Computed values

With DFT-r2SCAN, we obtain for Mg6AgZn5 (space group Cmmm) a mean atomic volume of 17.5 Å³/atom.
With DFT-r2SCAN, we obtain for LaRuBN (space group P4/nmm, No. 129) a mean atomic volume of 14.0 Å³/atom.
Calculations on Ca3La2Sn4 (space group P21/c, No. 14) with DFT-r2SCAN yield a mean atomic volume of 31.3 Å³/atom.
In the lab, Ba3Ga2Ge4O14 (P321) shows a volume of 14.34 Å³/atom (diffraction). With DFT-r2SCAN, we obtain for Ba3Ga2Ge4O14 (space group P321) a mean atomic volume of 14.0 Å³/atom.
Calculations on AgTe2Se (space group I4mm, No. 107) with r²SCAN+rVV10 yield a mean atomic volume of 25.7 Å³/atom.
Calculations on NbNi4B2 (space group Cmmm) with DFT-r2SCAN yield a mean atomic volume of 9.8 Å³/atom.
With r²SCAN+rVV10, we obtain for AgS2IO8 (space group C2/m) a mean atomic volume of 13.8 Å³/atom.
Calculations on Pd2Cu5Au5 (space group C2/m, No. 12) with DFT-r2SCAN yield a mean atomic volume of 14.7 Å³/atom.
Calculations on TaVPt2 (space group Cmmm) with DFT-r2SCAN yield a mean atomic volume of 15.3 Å³/atom.
Calculations on RaCeAs2 (space group R-3m) with r²SCAN+rVV10 yield a mean atomic volume of 32.0 Å³/atom.
With DFT-r2SCAN, we obtain for KZrVO5 (space group C2/c, No. 15) a mean atomic volume of 14.9 Å³/atom.
Calculations on Sb5(PO4)6 (space group P1, No. 1) with DFT-r2SCAN yield a mean atomic volume of 14.7 Å³/atom.